DFT results

Compound & Symmetry & System & Functional & Remark & Result & experimental value \\
\hline
CrCo2Zn2 & I4/mmm & - & hybrid DFT (HSE06) & - & DOS within ~0.4 eV of E_F 0.452 states/eV per atom & - \\
Fe4CoPt & P2/m & - & DFT-PBEsol & - & atomic volume 12 Å^3/atom & - \\
Y3SeS2 & P-3m1 & neutral S interstitial (S_i), 24-atom supercell & hybrid DFT (HSE06) & - & DOS within ~0.4 eV of E_F 0.363 states/eV per atom & - \\
AgAsO3 & R-3 & (10-11) surface, 12.4 Å film & HISS & - & electron affinity χ 4.7 eV & - \\
La3Rh9B2Ge & P-3m1 & - & MACE-MPA-0 (machine-learned potential) & - & E_f -0.7 eV/atom & - \\
La6BiSbO6 & Cm & - & MACE-MPA-0+D3(BJ) (machine-learned potential) & - & E_f -3.0 eV/atom & - \\
ZrMoZn4 & F-43m & neutral Zn vacancy (V_Zn), 24-site supercell, all Δμ = 0 relative to the elemental phases & DFT (LDA) & doubtful: it includes the strain energy of another functional's geometry & ΔE_f 2.2 eV & - \\
GaBP2(11-20) surface & P3m1 & d_slab = 3.5 Å & MS0 & doubtful: it includes the strain energy of another functional's geometry & surface energy γ 0.4 J m-2 & - \\
TaMo3Se6Te2 & P1 & neutral Se vacancy (V_Se) (site 5 of 6), 24-atom supercell & DFT (LDA) & - & DOS within ~0.4 eV of E_F 0.175 states/eV per atom & - \\
KInS & Cmcm & (001) surface, 6.0 Å film & DFT (LDA) & - & ionization potential 4.1 eV & - \\
BaPt2Sb2 & C2/m & neutral Pt vacancy (next to 1 Pt and 4 Sb), 40-atom cell & DFT-PBEsol & - & DOS within ~0.4 eV of E_F 0.491 states/eV per atom & - \\
BaRhIrSn2(1 0 0) surface & I-4m2 & d_slab = 6.7 Å & DFT-PBEsol & - & work function Φ 3.5 eV & - \\
Zr2PtNiGe4 & Pm & neutral Ni on the Ge site (Ni_Ge) (next to 3 Ge, 2 Ni, 1 Pt and 3 Zr), 32-atom supercell & DFT (r2SCAN) & - & DOS within ~0.4 eV of E_F 0.424 states/eV per atom & - \\
BaSr2Ca3 & P4/mmm & (110) surface, 9.7 Å film & DFT (r2SCAN) & - & average nearest-neighbour interatomic distance 3.898 Å; shortest interatomic contact 3.847 Å & - \\
GeSi11 & C222 & Sn on the Ge site (Sn_Ge), substituted fraction x = 1/4 & DFT-PBEsol & - & substitution energy E_sub 0.5 eV & - \\
TiFe2Al5(1 0 0) surface & I4/mmm & d_slab = 5.9 Å & hybrid DFT (HSE06) & - & magnetic moment per atom 0.7 Bohr magnetons per atom & - \\
Ba3UAgS6 & R-3c & Cd substituting for Ag, 1 in 4 & DFT-PBEsol & - & substitution energy E_sub -0.1 eV & - \\
Zn3Ta2O8 & C2/c & Pd on the Ta site (Pd_Ta), substituted fraction x = 1/4 & hybrid DFT (HSE06) & doubtful & calculated largest gap near E_F 1.736 eV & undoped Zn3Ta2O8 (C2/c): band gap 4.5 eV (powder, UV-Vis diffuse reflectance) \\
NH4At & P-43m & O on the N site (O_N), substituted fraction x = 1/8 & SOGGA & - & calculated largest gap near E_F 1.892 eV; calculated E_LUMO − E_HOMO 0.000 eV & - \\
Zr2CuGe4 & Cmcm & - & DFT (r2SCAN) & - & a 3.793 Å; b lattice parameter 33.68 Å; c lattice constant 3.775 Å & - \\
VSe2 & R3m & ultrathin sheet, 1-layer & r2SCAN+D3(BJ) & - & ionization potential 5.9 eV & - \\
In4GaAs4Sb(1 0 0) surface & I-4m2 & d_slab = 8.6 Å & DFT-PBEsol & - & electron affinity χ 4.1 eV & - \\
La2Sc2Ge2N & I4/mmm & (100) surface, 8.7 Å film & DFT-PBEsol & - & DOS within ~0.2 eV of E_F 0.734 states/eV per atom & - \\
Sr2CaO3 & P-3m1 & Rb substituting for Sr, 1 in 8 & DFT (r2SCAN) & - & a 3.577 Å; c lattice constant 8.822 Å; mean dopant-site bond length (CN = 6) 2.715 Å; relative change in volume per atom 1.764 % & - \\